Within MACE-MPA-0 (machine-learned potential), Zr3In (P63/mmc) is found to have an energy of formation of -0.2 eV/atom. Within HSE06, Ag2MgGeTe4 (C2) is found to have a calculated band gap of 1.2 eV. Within HSEsol, RhHf (Pmma) (with the lattice vectors of NbRh) is found to have a density of states within about 0.4 eV of the Fermi level of 0.512 states/eV per atom. CdGe2 (R-3m) was studied in PBEsol, where its energy of formation equals 0.2 eV/atom. Within PET-OMat-S (machine-learned potential), Tl4Rh3 (R-3m) is found to have a bulk modulus of 87 GPa. WMn3O8 (P2) was studied in PBEsol (remark: not the ground state), where its volume equals 10 Å³/atom. ZnSc2S (Cmcm) was studied in PET-OMat-S (machine-learned potential), where its lowest optical phonon at the zone centre (negative if imaginary) equals 87.15 cm⁻¹. AsNS2F6 (C2/m) was studied in HSE06+D3, where its lattice constant a equals 9.513 Å, its lattice constant c equals 5.251 Å, its density equals 2.697 g/cm³, its mean distance to the nearest neighbour equals 1.661 Å and its β of the conventional cell equals 91.01 °. In the lab, AsNS2F6 (C2/m) shows a = 9.554, b = 6.597, c = 5.302 Å (single crystal, 293 K, single-crystal X-ray diffraction, on the paper's own axes) and a density of 2.66 g/cm³ (monoclinic, single crystal, 293 K, X-ray density, X-ray diffraction). Bi2NiMn6 (P-62m) (-1% (10-10) biaxial strain) was studied in PBEsol, where its density of states within about 0.2 eV of the Fermi level equals 0.607 states/eV per atom, its largest spin moment on one atom equals 3.290 μB, its energy relative to the unstrained cell equals 0.840 meV/atom and its mean in-plane stress, positive in tension equals -0.945 GPa. Co7Mo (P-6m2) was studied in PET-OMat-S (machine-learned potential), where its shear modulus (Hill average) equals 102.3 GPa, its Young's modulus (Hill average) equals 257.5 GPa, its elastic constant C11 equals 325.6 GPa, its elastic constant C12 equals 127.2 GPa, its elastic constant C13 equals 85.10 GPa and its elastic constant C33 equals 355.0 GPa. Ni2Ir2Ge3Si (Pm) was studied in PBEsol, where its density of states within about 0.2 eV of the Fermi level equals 0.270 states/eV per atom. SnTiBa2O6 (Fm-3m) (-2.25% (001) biaxial strain) was studied in PBEsol, where its energy relative to the unstrained cell equals 15.44 meV/atom and its mean in-plane stress, positive in tension equals -8.384 GPa. Ga2Ni12MoTa (I4/mmm) was studied in MACE-MPA-0 (machine-learned potential) (remark: without LO-TO splitting), where its top optical phonon equals 257 cm-1. Within r²SCAN, Lu2AlNbO7 (Cm) (+0.8% biaxial strain in the (001) plane) is found to have a longest distance from Al to its first shell of neighbours of 1.808 Å and a strain normal to the (001) plane of -0.862 %. CoCs5SeO2 (P4/mmm) was studied in r²SCAN, where its mean electron mass equals 0.62 m_e. Within PBEsol, HfTi2Cr2N5 (R-3m) (remark: not the ground state) is found to have a net moment of 0.4 μB/atom.